Simulation summary

Compound & Space group & System & Method & Remark & Result & expt. \\
\hline
TiZrO₄ & Cmmm & lattice parameters set to HfZrO₄ values & GW (G0W0@PBE) & - & computed band gap E_g 3.18 eV & unstrained TiZrO4 (alloy, Pbcn): band gap 3.65 eV (diffuse reflectance at room temperature) \\
MgZnO₂ & R3m & - & PBEsol & doubtful & directionally averaged hole effective mass (harmonic mean) 0.703 m0 & - \\
Ni₂PClBr₂ & - & two-dimensional (2D) nanosheet, ε_yy = +3%, other strain components zero, y in-plane and ⊥ shortest lattice vector & PBEsol & - & mean nearest-neighbor separation 2.314 Å; distance between the outermost atomic planes 5.135 Å; d_min(Br–first shell) 2.375 Å; largest Br–ligand distance in the first coordination shell 2.399 Å & - \\
WNb₂ReS₈ & Pmm2 & - & rev-vdW-DF2 & - & DOS within ~0.4 eV of E_F 0.282 states/eV per atom & - \\
TiNiGeV & Pmn2₁ & - & MS2 & - & DOS within ~0.2 eV of E_F 0.910 states/eV per atom & - \\
In₂Ga₂N₃As & Pm & ε_[100] = -1.5%, uniaxial & PET-OMAD-S (machine-learned potential) & - & E(ε) − E(0) 1.996 meV per atom; axial stress under uniaxial loading (tensile positive) -2.760 GPa & - \\
nitratine (NaNO3) & R-3c & +0.5% uniaxial strain along [11-20] & PBE & - & computed band gap E_g 2.79 eV & - \\
ZnO & F-43m & - & PBEsol & - & cell volume per atom 11.8 Å^3/atom & ZnO (P63mc): volume 11.90 Å³/atom (298 K, diffraction) \\
rhombohedral WS₂ & - & - & GW (G0W0@PBE) & - & computed direct band gap 2.411 eV & smallest direct gap 2.06 eV (3R, 77 K, A exciton transition energy, exciton binding not added) \\
NaLiCu₂Se₂ & Immm & (001) plane strained biaxially by +2% & PBEsol+D3(BJ) & - & computed direct band gap 0.873 eV & - \\
Sr3ZrRuO7 & I4mm & at 4 GPa & r2SCAN & - & a-axis lattice constant 4.001 Å; cell length c 20.53 Å; crystallographic density D_x 5.731 g/cm3; mean nearest-neighbor separation 2.130 Å; d_min(Sr–first shell) 2.366 Å; largest Sr–ligand distance in the first coordination shell 2.888 Å & - \\
Zr₄CrN₅ & I4/m & - & PBEsol & - & computed band gap E_g 0.00 eV & - \\
GeSi₄C₄Sn & P3m1 & (10-10) plane strained biaxially by +2% & r2SCAN & doubtful & E(ε) − E(0) 11.61 meV per atom & - \\
LuF3 & P-3m1 & - & PET-OMat-S+D3(BJ) (machine-learned potential) & - & cell volume per atom 13.6 Å^3/atom & - \\
Fe3CoPt3Ni5 & Pmm2 & -0.75% biaxial strain in the (001) plane & SevenNet-l3i5 (machine-learned potential) & - & E(ε) − E(0) 1.003 meV per atom; average in-plane normal stress (+ tensile, − compressive) -1.745 GPa & - \\
CoNi2Si6 & Immm & - & GFN1-xTB (tight binding) & - & cell volume per atom 14.4 Å^3/atom & - \\
GeSiO₄ & I4₁md & (001) plane strained biaxially by -1% & PBEsol & - & a-axis lattice constant 6.035 Å; cell length c 5.609 Å; crystallographic density D_x 5.355 g/cm3; mean nearest-neighbor separation 1.790 Å; d_min(Ge–first shell) 1.857 Å; largest Ge–ligand distance in the first coordination shell 1.883 Å & - \\
WMoS₂Te₂ & P-6m2 & at 4 GPa & HSE06 & doubtful: the step to a band edge, which was taken from another method's bands, may not hold here & computed direct band gap 0.762 eV & - \\
Bi5SbSe6 & P3m1 & on the lattice of Bi5SbTe6 & PBE+D3(BJ) & - & mean nearest-neighbor separation 2.974 Å; average first-shell bond length around the Se site 3.109 Å & - \\
CoNiO₄ & - & two-dimensional (2D) nanosheet, uniaxial strain ε_xx = +1%, x ∥ shortest lattice vector & PBE & - & net magnetic moment μ 0.17 μB per atom & - \\
Sc₆SSe₄Te₄ & - & two-dimensional (2D) nanosheet & LAK & doubtful: it includes the strain energy of another functional's geometry & formation energy -1.53 eV atom⁻¹ & - \\
SbGaSe2Te & Cm & +1% biaxial strain in the (100) plane & PBE+D3 & - & computed band gap E_g 0.00 eV & - \\
InAl₂As₂Sb & Imm2 & ε_[010] = -0.8%, uniaxial & LDA & - & cell volume per atom 25.7 Å^3/atom & - \\
Sr₂GaSbO₆ & Fm-3m & +2% biaxial strain parallel to (110), zero out-of-plane strain & RPBE & - & computed band gap E_g 0.00 eV & unstrained Sr2GaSbO6 (B-site ordered tetragonal double perovskite, I4/m): band gap 3.83 eV (powder, 300 K, diffuse reflectance) \\
SrBaRhO4 & I4mm & +2.4% biaxial strain in the (001) plane & PBEsol & - & a-axis lattice constant 4.023 Å; cell length c 12.73 Å; crystallographic density D_x 6.314 g/cm3; mean nearest-neighbor separation 2.159 Å; d_min(Sr–first shell) 2.527 Å; largest Sr–ligand distance in the first coordination shell 2.852 Å & - \\
Mo₃W₅N₈ & C2/m & ε_[001] = +1.2%, uniaxial & TPSS & - & cell volume per atom 10.2 Å^3/atom & - \\
WMoS₄ & R3m & (0001) plane strained biaxially by +3% & GFN1-xTB (tight binding) & - & directionally averaged hole effective mass (harmonic mean) 0.580 m0; E(ε) − E(0) 19.51 meV per atom; average in-plane normal stress (+ tensile, − compressive) 5.840 GPa & - \\
CoBC & P-6m2 & - & PBE & - & DOS within ~0.2 eV of E_F 1.016 states/eV per atom; spin polarisation near the Fermi level -86.93 %; maximum atom-resolved spin moment 1.584 μB & - \\
TaSnSe₄ & - & two-dimensional (2D) nanosheet & rev-vdW-DF2 & - & computed band gap E_g 0.00 eV & - \\
Ga₃As₂Sb & Imm2 & - & PBEsol & - & B_0 61 GPa & - \\
HfZrRuN3 & P-3m1 & - & PBE & - & formation energy -0.96 eV atom⁻¹ & - \\
2H-WSe2 & P63/mmc & -4.5% biaxial strain in the (0001) plane & GFN1-xTB (tight binding) & - & computed direct band gap 1.564 eV & unstrained WSe2 (2H, P63/mmc): smallest direct gap 1.71 eV (77 K, A exciton transition energy, exciton binding not added) \\